First-principles data

Task: estimate the PET-OMAD-S (machine-learned potential) result for Zr2Nb3C2N3 (space group Cm).
Answer: B0 259 GPa

Q: What does r²SCAN give for FeCo3Ni3Ge (space group P4mm, no. 99)?
A: The magnetization M is 1.13 μB/atom.

Task: estimate the MACE-MPA-0 (machine-learned potential) result for PtPdNi2Ge4 (space group Pm, no. 6) (under biaxial strain of -2.4% in the (001) plane).
Answer: mean atomic volume 14.9 A^3/atom

Q: What does PBEsol give for In2GaN2As (space group Imm2, no. 44) (remark: doubtful)?
A: The GH is 47.56 GPa, the Hill-averaged Young's modulus is 124.4 GPa, the Hill-averaged Poisson ratio is 0.308, the empirically estimated Vickers hardness is 7.182 GPa, the longitudinal wave speed cL in a polycrystal is 5.171 km/s and the aggregate shear-wave velocity VS is 2.724 km/s.

Task: estimate the HSE06@PBE result for SnHfSi2O8 (space group Imm2, no. 44) (under biaxial strain of -0.8% in the (001) plane).
Answer: calculated bandgap energy 4.90 eV

Q: What does r²SCAN give for ordered KTa0.5Nb0.5O3 (space group C2, no. 5)?
A: The formation energy from the elements is -2.78 eV atom⁻¹.

Q: What does LDA give for Rb2Te (space group P63/mmc) (at 4.5 GPa) (remark: without LO-TO splitting)?
A: The highest optical phonon frequency at Γ is 146 1/cm.

Q: What does PBE give for HfZr3O8 (space group P-4m2) (+1.6% uniaxial strain along [110])?
A: The mean atomic volume is 11.6 A^3/atom.

Task: estimate the PBE result for K2AgTiF6 (space group Fm-3m, no. 225) (remark: doubtful: the average over energy may be far from the value at the Fermi level itself, and can even change the other way).
Answer: DOS near EF (about ±0.2 eV) 1.010 states/eV per atom

Q: What does PBEsol give for In2GaAlSb4 (space group R3m) (+3% biaxial strain in the (0001) plane, other dimensions held)?
A: The calculated bandgap energy is 0.00 eV.

Task: estimate the WC result for hcp Ni.
Answer: magnetization M 0.61 μB/atom
Experimentally, Ni (Fm-3m) has a saturation moment per atom of 0.616 μB.

Q: What does r²SCAN give for TiSn3O8 (space group Immm, no. 71) (ε_[100] = -4.5%, uniaxial)?
A: The ΔE vs. the undeformed cell is 27.55 meV per atom and the σ (uniaxial, tension positive) is -17.04 GPa.

Task: estimate the PBE result for TiMoS5 (space group Pmn2_1, no. 31).
Answer: DOS near EF (about ±0.4 eV) 0.435 states/eV per atom

Q: What does PBE give for ordered Ta0.5Nb0.5C (space group P-6m2, no. 187)?
A: The formation energy from the elements is -0.54 eV atom⁻¹.

Q: What does PBEsol give for B1 LiH (under biaxial strain of -2% in the (111) plane)?
A: The ΔE vs. the undeformed cell is 2.759 meV per atom and the avg. in-plane stress (+ = tension) is -2.327 GPa.

Task: estimate the LAK result for PbCdSSe (space group R3m, no. 160) (+3% equibiaxial strain in (0001), other strain components zero).
Answer: me* 0.29 m0

Q: What does PBE+D3(BJ) give for alpha-SnO (space group P4/nmm) (+2.4% biaxial strain in the (001) plane) (remark: without LO-TO splitting)?
A: The highest optical phonon frequency at Γ is 409 1/cm.

Q: What does r²SCAN give for In2Ga4As5Sb (space group P3m1, no. 156) (ε_[11-20] = +2%, uniaxial)?
A: The mean atomic volume is 25.9 A^3/atom.

Task: estimate the PBE result for CaF2-type CoSi2.
Answer: softest optical mode frequency at q = 0 (negative if unstable) 325.7 1/cm

Q: What does PBE give for LuFeAl2O6 (space group P4/mmm) (at 2.5 GPa)?
A: The DOS near EF (about ±0.2 eV) is 0.197 states/eV per atom, the spin polarization ratio near the Fermi energy is -69.37 % and the largest local spin magnetic moment μ_spin is 3.786 μ_B.

Q: What does PBEsol give for GeSiN2O (space group Cm, no. 8) (under biaxial strain of +1% in the (001) plane)?
A: The ΔE vs. the undeformed cell is 2.100 meV per atom and the avg. in-plane stress (+ = tension) is 2.886 GPa.

Q: What does PBEsol give for ordered In0.75Ga0.25P0.25As0.75 (space group Pmm2, no. 25) (under biaxial strain of -2% in the (001) plane)?
A: The ΔE vs. the undeformed cell is 5.956 meV per atom and the avg. in-plane stress (+ = tension) is -1.828 GPa.

Task: estimate the PBEsol result for HfWAlC (space group P-6m2, no. 187) (at a pressure of 8 GPa).
Answer: volume strain εV -3.926 %

Q: What does PBE+D3(BJ) give for ordered In0.5Ga0.5Se (space group R3m, no. 160) (under biaxial strain of +2% in the (0001) plane)?
A: The lattice strain perpendicular to the (0001) planes is -1.495 %.

Task: estimate the PBEsol result for PbGeC2 (space group P-4m2, no. 115) (ε_[110] = -1%, uniaxial).
Answer: softest optical mode frequency at q = 0 (negative if unstable) 133.7 1/cm

Q: What does PBEsol give for PbGe2 (space group P3m1, no. 156) (lattice fixed to that of SnGe2)?
A: The DOS near EF (about ±0.4 eV) is 0.240 states/eV per atom.

Q: What does RPBE give for Mn3Co6Ga2Sn (space group P-3m1, no. 164) (ε_[0001] = -3.6%, uniaxial)?
A: The magnetization M is 1.10 μB/atom.

Q: What does PBE give for InNaO (space group P4/mmm, no. 123)?
A: The DOS near EF (about ±0.2 eV) is 0.208 states/eV per atom and the average electron speed at the Fermi level is 6.305 10⁵ m/s.

Q: What does PBE give for Nb2O2F3 (space group C2/c) (+1% biaxial strain in the (001) plane)?
A: The mean atomic volume is 13.3 A^3/atom.
Measurements on unstrained Nb2O2F3 (C2/c) find a volume of 12.79 Å³/atom (296 K, diffraction).

Q: What does RPBE give for β-LiAg (space group Pm-3m, no. 221) (remark: doubtful)?
A: The average electron speed at the Fermi level is 9.041 10⁵ m/s.

Task: estimate the LDA result for WPtS3Te (space group P3m1).
Answer: DOS near EF (about ±0.2 eV) 0.535 states/eV per atom

Q: What does PET-OMat-S (machine-learned potential) give for InGa2BSb4 (space group P3m1, no. 156)?
A: The GH is 13.38 GPa, the Hill-averaged Young's modulus is 36.69 GPa, the C11 is 74.62 GPa, the C12 is 32.24 GPa, the C13 is 27.26 GPa and the C33 is 108.7 GPa.